Computed values

InS, 2D slab, +0.5% biaxial strain in its plane / PW91 (remark: doubtful) / mean electron mass: 0.44 electron masses
monoclinic InAl2AsBi2 (Cm, No. 8) / PET-OMAD-S (machine-learned potential) / energy of formation: 0.0 eV per atom
monoclinic ordered PbSe0.6Te0.4 (C2/m, No. 12), +0.5% biaxial strain in the (001) plane / DFT-PBEsol / energy relative to the unstrained cell: 0.420 meV/atom / mean in-plane stress, positive in tension: 0.460 GPa
Al2NP (P3m1) / r2SCAN+D3(BJ)-ATM / density of states within about 0.2 eV of the Fermi level: 0.115 states/eV per atom
Al4P3As (R3m), +0.5% uniaxial strain along [11-20] / WC (remark: doubtful) / mean electron mass: 0.33 electron masses
face-centered cubic Ta / DFT-r2SCAN / volume: 19 Å³ per atom [lab value: Ta (P-421m): volume 18.41 Å³/atom (diffraction)]
trigonal ordered MgSn0.75Si0.25P2 (P3m1, No. 156) / DFT-PBE / elastic constant C44: 18.28 GPa
rhombohedral TaScC2 (R-3m, No. 166), +0.8% biaxial strain in the (0001) plane / DFT-PBEsol (remark: without LO-TO splitting) / top optical phonon: 706 cm⁻¹
KNaSe (P4/nmm) / DFT-PBEsol / elastic constant C13: 12.57 GPa / elastic constant C33: 37.87 GPa / elastic constant C44: 9.96 GPa / Poisson's ratio (Hill average): 0.277 / longitudinal speed of sound in a polycrystal: 3.737 km/s / transverse speed of sound in a polycrystal: 2.075 km/s
SrC2 (I4/mmm), on the lattice of CaC2 / HSE06@PBE / calculated smallest direct gap: 3.140 eV
MnNbP2 (P-3m1) / AM05 / density of states within about 0.2 eV of the Fermi level: 0.560 states/eV per atom / mean Fermi velocity: 3.227 10⁵ m/s / spin polarisation near the Fermi level: -3.09 % / largest spin moment on one atom: 1.723 μB
rhombohedral GaBP2 (R3m, No. 160) / PW91 / transverse speed of sound in a polycrystal: 4.514 km/s / elastic Debye temperature: 584.2 K
TaW3S8 (Pmm2), -3% biaxial strain in the (010) plane / GFN1-xTB (tight binding) / density of states within about 0.4 eV of the Fermi level: 0.371 states/eV per atom / energy relative to the unstrained cell: 23.04 meV/atom / mean in-plane stress, positive in tension: -7.738 GPa
orthorhombic Mn3SnAg2O8 (Cmc2_1, No. 36) / DFT-r2SCAN / net moment: 0.8 μB per atom
orthorhombic PbSe (Cmcm, No. 63), on the lattice of PbS / rev-vdW-DF2 / mean electron mass: 0.16 electron masses [lab value: unstrained PbSe (Fm-3m): electron mass 0.07 m_e (300 K)]
tetragonal HfGeO4 (P-4m2, No. 115), on the lattice of HfSnO4 / DFT-r2SCAN / calculated smallest direct gap: 0.683 eV
InAlN2 (P3m1), at 5 GPa / HSE06@PBE / calculated smallest direct gap: 2.155 eV [lab value: Al0.5In0.5N (alloy, wurtzite, P63mc): optical gap 2.56 eV (film, sputtered on sapphire, degenerate n-type 10^20-10^21 cm-3, Burstein-Moss shifted)]
Hf4Al2CN (P-3m1) / DFT-PBE / volume: 16 Å³ per atom
orthorhombic ordered Hf0.75Zr0.25O2 (Pmm2, No. 25), -1.6% biaxial strain in the (100) plane / DFT-PBEsol (remark: doubtful) / hole mass (harmonic mean over directions): 1.462 m_e
rhombohedral PtTi3S8 (R-3m, No. 166) / DFT-PBE (remark: without LO-TO splitting) / top optical phonon: 354 cm⁻¹
SrPbNd4O8 (Amm2) / DFT-r2SCAN (remark: doubtful) / hole mass (harmonic mean over directions): 5.982 m_e
tetragonal Al4RhPt (P4/mmm, No. 123), +3% uniaxial strain along [100] / PET-MAD-S 1.6 (machine-learned potential) / energy relative to the unstrained cell: 10.57 meV/atom / uniaxial stress, positive in tension: 6.533 GPa
HTaO3 (R-3) / PET-MAD-S 1.6+D3(BJ) (machine-learned potential) (remark: doubtful: it relaxed to a cell whose proportions differ from the given one's by over 8%) / volume: 10 Å³ per atom
rhombohedral Al2Cu5Rh (R-3m, No. 166) / DFT-PBEsol / density: 7.950 g/cm³ / mean distance to the nearest neighbour: 2.465 Å / lattice constant a: 4.104 Å / lattice constant c: 20.39 Å / mean distance from the Rh site to its 14 nearest neighbours: 2.697 Å
AuCl (P63mc) / PBE+D3 / lowest optical phonon at the zone centre (negative if imaginary): -75.55 cm⁻¹
Zn2PbGeO6 (R3) / DFT-PBE / energy of formation: -1.3 eV per atom
monoclinic ordered Ga0.2Al0.8Sb (Cm, No. 8), +2.4% biaxial strain in the (100) plane, other dimensions held / DFT (LDA) / mean electron mass: 0.03 electron masses
BC2O (Pmm2), on the lattice of BC2N / DFT-PBEsol / calculated band gap: 0.0 eV
TiNbAl6 (C2/m) / WC / density of states within about 0.2 eV of the Fermi level: 0.338 states/eV per atom
tetragonal ordered Hf0.5Ti0.5O2 (P-4m2, No. 115) / DFT (LDA) / lattice constant a: 3.441 Å / lattice constant c: 5.063 Å / density: 8.041 g/cm³ / mean distance to the nearest neighbour: 1.967 Å [lab value: Hf0.5Ti0.5O2 (Pbcn): density 7.21 g/cm³]
orthorhombic Ni8FePt7 (Fmmm, No. 69) / r2SCAN+rVV10 / density of states within about 0.4 eV of the Fermi level: 0.912 states/eV per atom / spin polarisation near the Fermi level: -58.38 % / largest spin moment on one atom: 3.369 μB
tetragonal NiCoBa2Se4 (P4mm, No. 99) / DFT-PBE / energy of formation: -1.1 eV per atom